Compound & Symmetry & System & expt. & Method & Remark & Result \\
\hline
rock-salt sodium bromide & Fm$\bar{3}$m & - & electronic permittivity 2.59, refractive index 1.613 (long-wavelength limit, n infinity) & PBEsol & - & mean high-frequency relative permittivity 2.938; direction-averaged n(0) 1.714; birefringence Δn (n$_{e}$ − n$_{o}$) 0.000 \\
Co3 Ni3 Pt2 & Pm & uniaxial [010] strain of +4.5%, laterally clamped & - & SevenNet-0 (machine-learned potential) & - & strain energy 27.83 meV per atom; σ$_{uniaxial}$ (tensile > 0) 14.94 GPa \\
ordered Ta$_{0.5}$Nb$_{0.5}$O$_{2}$ & Cmmm & - & - & SevenNet-0 (machine-learned potential) & without LO-TO splitting & ω$_{max}$(Γ) 601 1/cm \\
vacancy-ordered double perovskite Cs2I6Pd & - & constrained to the Rb2PdI6 lattice & - & PET-OMat-S (machine-learned potential) & - & Voigt–Reuss–Hill shear modulus 5.37 GPa; E$_{VRH}$ 13.84 GPa; C11 15.70 GPa; C12 8.56 GPa; C44 7.06 GPa; ν$_{VRH}$ 0.289 \\
Li6 O4 Zn1 & P4$_{2}$/nmc & +0.5% isotropic strain within the (001) plane & - & PBE & - & mean atomic volume 9.2 A^3/atom \\
Co1 Cu1 Ni1 Rh1 & Pmm2 & Pmm2-ordered, unlike-pair fraction 50% & - & PBE & - & mean atomic volume 12.2 A^3/atom \\
Au1 Cu4 & R$\bar{3}$m & - & - & SCAN & - & density of states within about 0.2 eV of the Fermi energy 0.294 states/eV per atom \\
tungsten diselenide (WSe$_{2}$) & - & 2D sheet & - & HSE06 & - & calculated direct band gap 2.180 eV \\
Al1 Mn2 Sb1 Y2 & Amm2 & - & - & PBE & doubtful: it includes the strain energy of another functional's geometry & formation energy from the elements -0.31 eV atom⁻¹ \\
rock-salt lead telluride & Fm$\bar{3}$m & -2% [001] uniaxial strain & unstrained PbTe (rocksalt, Fm-3m): smallest direct gap 0.32 eV (300 K) & GW (G₀W₀@PBE) & - & calculated direct band gap 1.108 eV \\
ordered Si$_{0.5}$Ge$_{0.125}$Sn$_{0.375}$ & Cm & - & - & r²SCAN & - & formation energy from the elements 0.15 eV atom⁻¹ \\
O6 Pb2 Sb1 Sc1 & P4/mmm & uniaxial [110] strain of -3%, laterally clamped & - & SCAN & - & calculated band gap E$_{g}$ 2.46 eV \\
Al6 Ta1 W1 & C2/m & - & - & PET-MAD-S 1.6 (machine-learned potential) & - & B$_{0}$ 142 GPa \\
ordered W$_{0.5}$Mo$_{0.5}$SeTe & P3m1 & - & - & optB88-vdW & - & conduction-band effective mass 0.48 m₀ \\
antifluorite lithium selenide & Fm$\bar{3}$m & - & - & GW (G₀W₀@PBE) & - & calculated direct band gap 4.956 eV \\
Al1 In1 O3 & I4/mcm & - & - & PBE & - & formation energy from the elements -2.06 eV atom⁻¹ \\
BaZnO2 & P3m1 & at 0.5 GPa & - & HSE06@PBE & - & calculated band gap E$_{g}$ 2.47 eV \\
Hg1 Pb3 S1 Te3 & P3m1 & - & - & PET-OMat-S (machine-learned potential) & - & min. optical phonon freq. at Γ (imag. as negative) 16.11 1/cm \\
Pt1 Si4 Ti3 & Pm & -0.8% isotropic strain within the (001) plane & - & LDA & - & density of states within about 0.2 eV of the Fermi energy 0.625 states/eV per atom \\
Pb3 S1 Se2 & P$\bar{3}$m1 & - & - & PET-MAD-S 1.6 (machine-learned potential) & - & min. optical phonon freq. at Γ (imag. as negative) 39.75 1/cm \\
Cr1 Mn1 O8 V2 & C2/m & -1% isotropic strain within the (001) plane & - & LDA & - & unit cell dimension a 7.982 Å; b 5.452 Å; unit-cell edge length c 6.028 Å; ρ 4.265 g/cm3; average nearest-neighbor distance 1.733 Å; distance from chromium to the closest atom in its first coordination shell 1.881 Å \\
B2 Ga2 N3 P1 & Pmm2 & - & - & rev-vdW-DF2 & doubtful & b 6.676 Å \\
As1 Ga5 N1 P3 & Cm & - & - & PET-OMat-S (machine-learned potential) & - & formation energy from the elements -0.31 eV atom⁻¹ \\
delafossite silver indium oxide & - & -1.2% isotropic strain within the (10$\bar{1}$0) plane & unstrained AgInO2 (3-layer polytype, R-3m): highest zone-centre phonon 614 cm⁻¹ (powder, Raman) & PBEsol & without LO-TO splitting & ω$_{max}$(Γ) 620 1/cm \\
Nb1 Si4 Ti1 Zr2 & Pmmm & - & - & PET-MAD-S 1.6 (machine-learned potential) & - & min. optical phonon freq. at Γ (imag. as negative) -115.7 1/cm \\
ScCuSTe & Pmm2 & - & - & PET-OMAD-S (machine-learned potential) & - & formation energy from the elements -0.98 eV atom⁻¹ \\
ZrHfO4 & Pmmn & on the lattice of ZrTiO4 & - & r²SCAN & doubtful & harmonic average of the effective mass of holes over crystal directions 1.129 m₀ \\
Fe1 Ga1 O3 & R32 & -2.4% isotropic strain within the (11$\bar{2}$0) plane & - & CHGNet 0.3.0 (machine-learned potential) & not the ground state & strain energy 8.103 meV per atom; direction-averaged in-plane stress σ$_{ip}$ (positive for tension) -5.558 GPa \\
Mo1 S1 Se1 & - & 2D sheet, in-plane uniaxial ε = +2%, ⊥ shortest lattice translation & - & HSE06 & doubtful & valence band maximum below the vacuum level 6.42 eV \\
ordered In$_{0.25}$Ga$_{0.75}$Se$_{0.625}$S$_{0.375}$ & P3m1 & - & - & HSE06@PBE & - & calculated direct band gap 1.464 eV \\
ordered Al$_{0.2}$Ga$_{0.8}$ & P4/nbm & - & - & AM05 & - & formation energy from the elements 0.05 eV atom⁻¹ \\
ordered InP$_{0.25}$As$_{0.375}$Sb$_{0.375}$ & P3m1 & - & - & PBE & - & formation energy from the elements -0.15 eV atom⁻¹ \\